{"formula": "tetragonal TiIn2", "sg": "I4/mmm", "xc": "r2SCAN", "remark": "doubtful", "N(E) within ~0.2 eV of EF [states/eV per atom]": 0.414}
{"formula": "W2NiB2", "sg": "Immm", "xc": "r2SCAN", "ΔHf [eV per atom]": -0.46}
{"formula": "cubic YNiSb", "sg": "F-43m", "case": "at 1 GPa", "xc": "rSCAN", "atomic volume [A^3/atom]": 20.8, "observed": "YNiSb (F-43m) at ambient pressure: volume = 20.96 Å³/atom (diffraction)"}
{"formula": "trigonal CaAl2C2", "sg": "P-3m1", "xc": "SevenNet-l3i5 (machine-learned potential)", "ΔHf [eV per atom]": -0.28}